Calculated properties

Crystal	Space group	System	Functional	Remark	Result	lab value
Ti2SiGe	P2/m	-2.4% uniaxial strain along [100]	GGA-PBEsol	-	density of states within about 0.2 eV of the Fermi level 0.548 states/eV per atom; energy relative to the unstrained cell 4.750 meV/atom; uniaxial stress, positive in tension -4.063 GPa	-
AsIn3P2	C222	-	GFN1-xTB (tight binding)	-	volume 27.0 Å³/atom	-
BaCaHf2O6	Amm2	-	GW (G0W0@PBE)	-	computed band gap 5.44 eV	-
trigonal Te	P3121	-1% biaxial strain in the (0001) plane	GGA-PBE	-	volume 34.6 Å³/atom	unstrained Te (P3121): volume 34.00 Å³/atom (diffraction)
Cd2Ge2SSeTe2	Pm	-	rev-vdW-DF2	-	mean distance from the Cd site to its first shell of neighbours 3.130 Å	-
WSe3	Pm-3m	-	PET-MAD-S 1.6 (machine-learned potential)	-	bulk modulus 80 GPa	-
Fe5Y	P6/mmm	-	rev-vdW-DF2	-	density of states within about 0.2 eV of the Fermi level 0.919 states/eV per atom; spin polarisation near the Fermi level 1.70 %; largest spin moment on one atom 1.928 μB	-
orthorhombic La2O5Ti	-	+2% biaxial strain in the (010) plane	r²SCAN	-	energy relative to the unstrained cell 6.403 meV/atom; mean in-plane stress, positive in tension 3.484 GPa	-
C3GeSi4	P63mc	-	GGA-PBEsol	-	density of states within about 0.4 eV of the Fermi level 0.211 states/eV per atom	-
AlB2Ga3N6	Cm	-	GGA-PBEsol	-	volume 12.9 Å³/atom	-
Ga2AlAs3	P3m1	-	GGA-PBE	-	electron effective mass 0.04 m_e	-
Al2GaInO6	R3	-	SevenNet-0+D3(BJ) (machine-learned potential)	-	volume 9.8 Å³/atom	-
4H-copper	-	-	EAM (force field)	-	lowest optical phonon at the zone centre (negative if imaginary) 67.23 cm⁻¹	-
rock-salt LiBr	Fm-3m	+3.6% shear strain between [001] and [110]	GGA-PBEsol	-	mean electronic relative permittivity 3.544; long-wavelength refractive index (mean over directions) 1.883; lowest optical phonon at the zone centre (negative if imaginary) 226.7 cm⁻¹	unstrained LiBr (Fm-3m): electronic permittivity 3.22 (square of refractive index); unstrained LiBr (rocksalt, Fm-3m): refractive index 1.78 (single crystal)
monoclinic AlNbO4	C2/m	+1.2% uniaxial strain along [100]	GGA-PBEsol	-	volume 11.8 Å³/atom	-
O4STa2	C2/m	at 6 GPa	SevenNet-0 (machine-learned potential)	-	volume 20.0 Å³/atom	-
AlO4ScZn	R3m	-1% biaxial strain in the (0001) plane	HSE	-	computed smallest direct gap 5.101 eV	-
AlCGaO	P63mc	-	GGA-PBEsol	doubtful	mean electronic relative permittivity 6.900; long-wavelength refractive index (mean over directions) 2.627	-
palladium	-	-	vdW-DF-cx	-	elastic constant C44 78.88 GPa	C44 71.2 GPa (0 K, low-temperature limit)
Ge3O8Ti	C2/m	-	GGA-PBEsol	-	formation energy -2.11 eV/atom	-
NbW3	Cmmm	-	SevenNet-0 (machine-learned potential)	-	bulk modulus 250 GPa	-
HfSiO4	Cmmm	-	MACE-MPA-0 (machine-learned potential)	-	bulk modulus 230 GPa	-
palladium silicide	P63/mmc	-	GGA-PBEsol	-	volume 13.9 Å³/atom	Pd2Si (P-62m): volume 13.94 Å³/atom (diffraction)
L12 La3In	Pm-3m	-	GGA-PBEsol	-	volume 31.3 Å³/atom	volume 32.88 Å³/atom (diffraction)
In2N7Sc5	R-3m	+1.5% biaxial strain in the (0001) plane	PET-OMat-S (machine-learned potential)	-	volume 12.2 Å³/atom	-
GaAl3N4	Pmm2	-	rSCAN	doubtful: it includes the strain energy of another functional's geometry	formation energy -1.29 eV/atom	-
In2GaAs3	P3m1	+4.5% biaxial strain in the (0001) plane	GGA-PBEsol	-	volume 28.1 Å³/atom	-
ordered Ge0.5Si0.5O2	Cmmm	-	PET-OMat-S+D3(BJ) (machine-learned potential)	without LO-TO splitting	highest zone-center phonon 862 cm-1	-
C40 tantalum disilicide	P6222	-	rSCAN	-	computed band gap 0.00 eV	band gap 0 eV (a metal, no gap)
N7Ti4V2Zr	R3m	-	PET-OMat-S (machine-learned potential)	without LO-TO splitting	highest zone-center phonon 587 cm-1	-
InGaO3	R3c	-0.8% biaxial strain in the (0001) plane	GGA-PBEsol	-	energy relative to the unstrained cell 1.704 meV/atom; mean in-plane stress, positive in tension -3.202 GPa	-
ZrP2	Pnma	-1% uniaxial strain along [010]	GGA-PBEsol	-	longest distance from P to its first shell of neighbours 2.791 Å; mean transverse strain 0.238 %	-